Calculated properties

We ran PBE on InN [F-43m] (+3% biaxial strain in the (111) plane) (remark: without LO-TO splitting) and found that its highest zone-center phonon frequency is 422 cm-1. In the lab, InN (F-43m) shows a highest zone-centre phonon of 457 cm⁻¹ (film, Raman scattering).
We ran PBEsol on ordered Ga$_{0.125}$Al$_{0.875}$P [Pm] ([010] axis strained uniaxially by -1%) and found that its calculated smallest direct gap is 1.790 eV.
When CdMgTe2 [P3m1] is calculated with PBE, the hole mass (harmonic mean over directions) is 0.317 m_e.
When YScAl2O6 [P21/c] (at 7.5 GPa) is calculated with PBE, the hole mass (harmonic mean over directions) is 1.160 m_e.
When SnZrO$_3$ [R3m] (-0.5% (0001) biaxial strain) is calculated with PBEsol, the static dielectric constant is 25.5.
We ran PBE on AlSn [C2/m] and found that its lattice constant a is 5.967 Å, its lattice constant b is 5.690 Å, its lattice constant c is 5.971 Å, its density is 5.188 g/cm³, its mean distance to the nearest neighbour is 2.821 Å and its β of the conventional cell is 113.1 °.
We ran PET-OMAD-S (machine-learned potential) on PtNiSi$_2$ [Pmc2$_1$] and found that its lowest optical phonon at the zone centre (negative if imaginary) is 74.52 cm⁻¹.
We ran PBEsol on Ca3Zn6As3BiP2 [P31m] (+1.6% uniaxial strain along [11-20], other dimensions held) and found that its calculated band gap is 0.26 eV.
We ran PBE on GaTaC2 [P63mc] and found that its elastic Debye temperature is 380.7 K.
When rock-salt PbSe is calculated with r²SCAN, the melting point is 1290 K. Measurements on it find a melting point of 1350 K.
We ran PBE+U on Eu$_4$SrSe$_5$ [C2/m] and found that its largest spin moment on one atom is 6.730 μB.
When Bi$_2$NbTe$_3$ [P$\bar{3}$m1] (at the lattice parameters of Bi$_2$SbTe$_3$) is calculated with LDA (remark: doubtful), the density of states within about 0.2 eV of the Fermi level is 1.233 states/eV per atom.
We ran SevenNet-0 (machine-learned potential) on Ti2TaWCo8 [R3m] and found that its volume is 12.3 Å³/atom.
We ran GLLB-SC on Rb$_4$Si$_2$GeCS$_2$ [Cm] ([100] axis strained uniaxially by +1.6%) and found that its calculated smallest direct gap is 2.697 eV.
We ran GW (G₀W₀@PBE) on 2H-WSe2 [P63/mmc] (-3.6% uniaxial strain along [0001]) (remark: doubtful) and found that its calculated smallest direct gap is 2.916 eV. Experimentally, unstrained WSe2 (2H, P63/mmc) has a smallest direct gap of 1.71 eV (77 K, A exciton transition energy, exciton binding not added).
We ran r²SCAN on Ni$_3$Si [Pm$\bar{3}$m] and found that its mean Fermi velocity is 1.731 10⁵ m/s.
We ran PBEsol on Al2GaInN4 [P-42m] (applied [110]–[001] shear of +4.5%) (remark: without LO-TO splitting) and found that its highest zone-center phonon frequency is 669 cm-1.
We ran PBEsol on InGa$_4$BN$_6$ [Cm] and found that its hole mass (harmonic mean over directions) is 0.477 m_e.
We ran PBE on ordered Ge$_{0.125}$Si$_{0.875}$ [P$\bar{4}$3m] ([111] axis strained uniaxially by -1%) and found that its lattice constant a is 5.487 Å, its density is 2.707 g/cm³, its mean distance to the nearest neighbour is 2.364 Å, its shortest distance from Ge to its first shell of neighbours is 2.395 Å, its longest distance from Ge to its first shell of neighbours is 2.407 Å and its mean transverse strain is 0.173 %.
We ran PBE on Hf$_2$TiGeO$_8$ [P2] ([001] axis strained uniaxially by +0.75%) and found that its calculated band gap is 2.98 eV.
When Mg$_4$ZrN$_4$ [P$\bar{4}$3m] (+1% (001) biaxial strain) is calculated with rVV10, the mean electron effective mass is 0.38 m_e.
When Hf$_5$NbC$_3$N$_3$ [P3m1] (+0.5% (0001) biaxial strain) is calculated with PBE, the lattice constant a is 3.249 Å, the lattice constant c is 15.77 Å, the density is 12.25 g/cm³, the mean distance to the nearest neighbour is 2.280 Å, the shortest distance from N to its first shell of neighbours is 2.281 Å and the longest distance from N to its first shell of neighbours is 2.321 Å.
When Sr$_2$TiRuO$_6$ [P4/mmm] is calculated with PBE, the volume is 12.2 Å³/atom.
We ran MACE-MPA-0+D3(BJ) (machine-learned potential) on CdI2-type SnSe$_2$ (-1.5% (0001) biaxial strain, out-of-plane dimension fixed) and found that its energy relative to the unstrained cell is 4.612 meV/atom and its mean in-plane stress, positive in tension is -1.981 GPa.